DFT results

[hybrid DFT (HSE06)] B2 VRu, +1.5% biaxial strain in the (110) plane: volume = 13.2 Å³/atom; vs experimental value: unstrained VRu (Pm-3m): volume = 13.50 Å³/atom (diffraction)
[hybrid DFT (HSE06)] LaY2NC2 [P-3m1, no. 164]: volume = 17.0 Å³/atom
[DFT (LDA)] CsK2LaI6 [R3, no. 146]: volume = 46.8 Å³/atom
[SevenNet-0 (machine-learned potential)] Rb2SO2F4 [I4/mmm, no. 139]: volume = 18.3 Å³/atom
[hybrid DFT (HSE06)] InAl2NAs2 [Cm, no. 8]: volume = 19.3 Å³/atom
[DFT (r2SCAN)] Mo2Ta2C3 [C2/m, no. 12]: volume = 11.9 Å³/atom
[EAM (force field)] CoAg7 [Fmmm, no. 69]: volume = 16.4 Å³/atom
[DFT-PBEsol] NaAuO2 [C2/m]: volume = 13.4 Å³/atom
[DFT (r2SCAN)] orthorhombic cadmium stannate, -2.4% biaxial strain in the (100) plane: volume = 12.3 Å³/atom; vs experimental value: unstrained Cd2SnO4 (Pbam): volume = 12.51 Å³/atom (diffraction)
[DFT (LDA)] AgCuIn2Te4 [I-4, no. 82], at 4 GPa: volume = 28.9 Å³/atom
[DFT (r2SCAN)] Zr8AsP3 [I4mm, no. 107]: volume = 18.9 Å³/atom
[optB88-vdW] TiMoS2Te2 [P-6m2, no. 187]: volume = 22.3 Å³/atom
[DFT-PBEsol] TiCoAl2 [P4/mmm]: volume = 13.7 Å³/atom
[MACE-MPA-0 (machine-learned potential)] BaSrO8 [C2, no. 5]: volume = 14.0 Å³/atom
[DFT-PBEsol] LiNbO3-type ZnTiO3 [R3c], -1.5% uniaxial strain along [0001]: volume = 10.1 Å³/atom
[PET-OMat-S (machine-learned potential)] Ru5Pb3 [Cmmm, no. 65]: volume = 17.5 Å³/atom
[PET-OMat-S (machine-learned potential)] Ba3In2As3P [C2, no. 5]: volume = 32.8 Å³/atom
[SCAN+rVV10] MoCr7 [I4/mmm, no. 139], -1% biaxial strain in the (001) plane: volume = 11.5 Å³/atom
[SevenNet-l3i5 (machine-learned potential)] BaMg2As2O8 [R-3, no. 148], at 4.5 GPa: volume = 12.6 Å³/atom
[MACE-MPA-0 (machine-learned potential)] TiNi2P2 [P-3m1, no. 164]: volume = 13.4 Å³/atom
[HSE06+D3(BJ)] 2H-tantalum diselenide: volume = 20.7 Å³/atom; vs experimental value: volume = 21.58 Å³/atom (diffraction)
[DFT-PBEsol] InPd [P63/mmc, no. 194]: volume = 19.8 Å³/atom
[DFT-PBEsol] HgSnBiSb [I212121, no. 24]: volume = 35.9 Å³/atom
[DFT-PBEsol] AgHg2AlTe4 [I-42m, no. 121], at 1.5 GPa: volume = 31.3 Å³/atom